Within r2SCAN+rVV10, orthorhombic Hf2N2S in Immm, No. 71 is found to have a lattice thermal conductivity along a at 300 K by the Boltzmann equation in r2SCAN of 19.46 W/(m K), a lattice thermal conductivity along b at 300 K by the Boltzmann equation in r2SCAN of 18.07 W/(m K), a lattice thermal conductivity along c at 300 K by the Boltzmann equation in r2SCAN of 8.41 W/(m K), a free path beyond which half of the heat is carried at 300 K by the Boltzmann equation in r2SCAN of 67.3 nm, a mean lattice thermal conductivity with one isotope of each element at 300 K by the Boltzmann equation in r2SCAN of 15.41 W/(m K) and a share of the heat-carrying phonons' scattering that is by four-phonon collisions at 300 K by the Boltzmann equation in r2SCAN of 11.7 %.
Within DFT-r2SCAN, Mg2InAsN4 in Pmn21 is found to have a lattice thermal conductivity along a at 300 K by the Boltzmann equation in r2SCAN of 40.11 W/(m K), a lattice thermal conductivity along b at 300 K by the Boltzmann equation in r2SCAN of 30.67 W/(m K), a lattice thermal conductivity along c at 300 K by the Boltzmann equation in r2SCAN of 40.34 W/(m K), a free path beyond which half of the heat is carried at 300 K by the Boltzmann equation in r2SCAN of 433.4 nm, a mean lattice thermal conductivity with one isotope of each element at 300 K by the Boltzmann equation in r2SCAN of 37.60 W/(m K) and a share of the heat-carrying phonons' scattering that is by four-phonon collisions at 300 K by the Boltzmann equation in r2SCAN of 2.3 %.
Within r2SCAN+rVV10, hexagonal W5N6 in P63/mcm, No. 193 (remark: without scattering by electrons; metallic, and in good metals electrons carry most of the heat; the lattice part leaves out scattering by electrons, so may be too high) is found to have a lattice thermal conductivity along a at 300 K by the Boltzmann equation in r2SCAN of 62.01 W/(m K), a lattice thermal conductivity along b at 300 K by the Boltzmann equation in r2SCAN of 62.01 W/(m K), a lattice thermal conductivity along c at 300 K by the Boltzmann equation in r2SCAN of 46.93 W/(m K), a mean lattice thermal conductivity with one isotope of each element at 300 K by the Boltzmann equation in r2SCAN of 72.67 W/(m K) and a lattice thermal conductivity in its best direction at 300 K by the Boltzmann equation in r2SCAN of 62.01 W/(m K).
orthorhombic Al5O6(BO3) in Cmc21, No. 36 was studied in DFT-r2SCAN, where its lattice thermal conductivity along a at 300 K by the Boltzmann equation in r2SCAN equals 11.60 W/(m K), its lattice thermal conductivity along b at 300 K by the Boltzmann equation in r2SCAN equals 6.85 W/(m K), its lattice thermal conductivity along c at 300 K by the Boltzmann equation in r2SCAN equals 9.26 W/(m K), its free path beyond which half of the heat is carried at 300 K by the Boltzmann equation in r2SCAN equals 72.5 nm, its mean lattice thermal conductivity with one isotope of each element at 300 K by the Boltzmann equation in r2SCAN equals 9.26 W/(m K) and its share of the heat-carrying phonons' scattering that is by four-phonon collisions at 300 K by the Boltzmann equation in r2SCAN equals 11.4 %. Experimentally, Al5O6(BO3) (Cmc21) has a thermal conductivity of 4.96 W/(m K) (ceramic, 298 K, 99% dense).
Within r2SCAN+rVV10, Cu2MgSnTe4 in I-42m is found to have a lattice thermal conductivity along a at 300 K by the Boltzmann equation in r2SCAN of 6.46 W/(m K), a lattice thermal conductivity along b at 300 K by the Boltzmann equation in r2SCAN of 6.46 W/(m K), a lattice thermal conductivity along c at 300 K by the Boltzmann equation in r2SCAN of 5.08 W/(m K), a free path beyond which half of the heat is carried at 300 K by the Boltzmann equation in r2SCAN of 109.2 nm, a mean lattice thermal conductivity with one isotope of each element at 300 K by the Boltzmann equation in r2SCAN of 6.11 W/(m K) and a share of the heat-carrying phonons' scattering that is by four-phonon collisions at 300 K by the Boltzmann equation in r2SCAN of 17.9 %.
Ce2OS2 in P21/c was studied in DFT-r2SCAN (remark: without scattering by spins), where its lattice thermal conductivity along a at 300 K by the Boltzmann equation in r2SCAN equals 2.70 W/(m K), its lattice thermal conductivity along b at 300 K by the Boltzmann equation in r2SCAN equals 3.44 W/(m K), its lattice thermal conductivity along c at 300 K by the Boltzmann equation in r2SCAN equals 3.22 W/(m K), its mean lattice thermal conductivity with one isotope of each element at 300 K by the Boltzmann equation in r2SCAN equals 3.10 W/(m K) and its lattice thermal conductivity in its best direction at 300 K by the Boltzmann equation in r2SCAN equals 3.44 W/(m K).
Within DFT-r2SCAN, perovskite potassium trifluorozincate is found to have a lattice thermal conductivity along a at 300 K by the Boltzmann equation in r2SCAN of 3.32 W/(m K), a lattice thermal conductivity along b at 300 K by the Boltzmann equation in r2SCAN of 3.32 W/(m K), a lattice thermal conductivity along c at 300 K by the Boltzmann equation in r2SCAN of 3.32 W/(m K), a free path beyond which half of the heat is carried at 300 K by the Boltzmann equation in r2SCAN of 3.4 nm, a mean lattice thermal conductivity with one isotope of each element at 300 K by the Boltzmann equation in r2SCAN of 3.34 W/(m K) and a share of the heat-carrying phonons' scattering that is by four-phonon collisions at 300 K by the Boltzmann equation in r2SCAN of 25.2 %. As measured, it has a thermal conductivity of 5.5 W/(m K) (295 K).
Within DFT-r2SCAN, Mg3SeS2 in Cc is found to have a lattice thermal conductivity along a at 300 K by the Boltzmann equation in r2SCAN of 14.25 W/(m K), a lattice thermal conductivity along b at 300 K by the Boltzmann equation in r2SCAN of 12.07 W/(m K), a lattice thermal conductivity along c at 300 K by the Boltzmann equation in r2SCAN of 14.32 W/(m K), a free path beyond which half of the heat is carried at 300 K by the Boltzmann equation in r2SCAN of 104.3 nm, a mean lattice thermal conductivity with one isotope of each element at 300 K by the Boltzmann equation in r2SCAN of 14.06 W/(m K) and a share of the heat-carrying phonons' scattering that is by four-phonon collisions at 300 K by the Boltzmann equation in r2SCAN of 8.3 %.
Within r2SCAN+rVV10, tetragonal ordered BeTe0.75S0.25 in P-4m2, No. 115 is found to have a lattice thermal conductivity along a at 300 K by the Boltzmann equation in r2SCAN of 35.35 W/(m K), a lattice thermal conductivity along b at 300 K by the Boltzmann equation in r2SCAN of 35.35 W/(m K), a lattice thermal conductivity along c at 300 K by the Boltzmann equation in r2SCAN of 22.21 W/(m K), a free path beyond which half of the heat is carried at 300 K by the Boltzmann equation in r2SCAN of 126.1 nm, a mean lattice thermal conductivity with one isotope of each element at 300 K by the Boltzmann equation in r2SCAN of 36.92 W/(m K) and a share of the heat-carrying phonons' scattering that is by four-phonon collisions at 300 K by the Boltzmann equation in r2SCAN of 5.2 %.
orthorhombic CaB4O7 (calcium tetraborate) in Pmn21, No. 31 was studied in DFT-r2SCAN, where its lattice thermal conductivity along a at 300 K by the Boltzmann equation in r2SCAN equals 5.94 W/(m K), its lattice thermal conductivity along b at 300 K by the Boltzmann equation in r2SCAN equals 10.48 W/(m K), its lattice thermal conductivity along c at 300 K by the Boltzmann equation in r2SCAN equals 10.23 W/(m K), its free path beyond which half of the heat is carried at 300 K by the Boltzmann equation in r2SCAN equals 12.0 nm, its mean lattice thermal conductivity with one isotope of each element at 300 K by the Boltzmann equation in r2SCAN equals 9.16 W/(m K) and its share of the heat-carrying phonons' scattering that is by four-phonon collisions at 300 K by the Boltzmann equation in r2SCAN equals 8.4 %.
monoclinic ScNb3O9 in P21/m, No. 11 was studied in DFT-r2SCAN, where its lattice thermal conductivity along a at 300 K by the Boltzmann equation in r2SCAN equals 3.35 W/(m K), its lattice thermal conductivity along b at 300 K by the Boltzmann equation in r2SCAN equals 4.37 W/(m K), its lattice thermal conductivity along c at 300 K by the Boltzmann equation in r2SCAN equals 3.77 W/(m K), its free path beyond which half of the heat is carried at 300 K by the Boltzmann equation in r2SCAN equals 35.4 nm, its mean lattice thermal conductivity with one isotope of each element at 300 K by the Boltzmann equation in r2SCAN equals 3.82 W/(m K) and its share of the heat-carrying phonons' scattering that is by four-phonon collisions at 300 K by the Boltzmann equation in r2SCAN equals 5.0 %.
Within r2SCAN+rVV10, monoclinic BiSb3Se6 in P21/m, No. 11 is found to have a lattice thermal conductivity along a at 300 K by the Boltzmann equation in r2SCAN of 0.48 W/(m K), a lattice thermal conductivity along b at 300 K by the Boltzmann equation in r2SCAN of 0.99 W/(m K), a lattice thermal conductivity along c at 300 K by the Boltzmann equation in r2SCAN of 0.23 W/(m K), a free path beyond which half of the heat is carried at 300 K by the Boltzmann equation in r2SCAN of 3.6 nm, a mean lattice thermal conductivity with one isotope of each element at 300 K by the Boltzmann equation in r2SCAN of 0.58 W/(m K) and a share of the heat-carrying phonons' scattering that is by four-phonon collisions at 300 K by the Boltzmann equation in r2SCAN of 11.4 %.